DFT results

formula; space group; case; theory; calculated band gap Eg [eV]; lab value
Ca3Ga3Ge2SbO14; P321; -; r2SCAN; 3.89; -
GdMgZn2N16H32Cl8; P2/m; -; HSE06; 1.38; -
RbKF2; P63/mmc; start: r²SCAN; GW (G0W0@r2SCAN); 10.12; -
Cu3Cd2In3Si4S16; P-4; -; HSE06; 2.62; -
Ca3HfZrO7; P21; -; r2SCAN; 4.76; -
Sr3BSbN2; Pnma; -; HSE06; 2.18; -
NaYGaSbO6; Pc; -; HSE06; 4.41; -
Sn7Nb12O44; P-1; -; HSE06; 4.23; -
Zr2Al3C3Bi2; P63/mmc; -; r2SCAN+rVV10; 0.00; -
Mg6Sn10IrSbO30; Cm; -; HSE06; 1.49; -
niobia; C2/c; -; HSE06; 3.76; Nb2O5 (U3O8 type): band gap 3.3 eV
Ge7Si8TeS32; P2; -; r2SCANh; 2.46; -
BaCd4Al12Se9S12; Fmm2; -; r2SCAN+rVV10; 2.16; -
MgNiIr5CdB2; P2/m; -; HSE06; 0.00; -
In2AlN3; Cmc21; -; G0W0 with spin-orbit coupling; 2.24; -
Hf4In2C3Bi2; P-3m1; -; r2SCAN+rVV10; 0.00; -
RbKHf6Ti9C12O6; P312; -; r2SCAN; 0.00; -
Li5CuO4; C2/m; -; DD-r2SCANH with spin-orbit coupling; 3.57; -
BaAgZnAlTe4; I-4; -; r2SCAN+rVV10; 0.61; -
MoFe4Sb4; I4/m; -; r2SCAN; 0.00; -
H8Si9C4O15F6; P1; -; HSE06; 5.56; -
TlAgHg2S4; Pmn21; -; HSE06; 0.47; -
Ba8B12S7; P4/mmm; -; HSE06; 0.83; -
chromium(III) tantalate; I41md; -; PBE0; 4.81; CrTaO4 (alloy, P42/mnm): band gap 2.82 eV (UV-vis diffuse reflectance)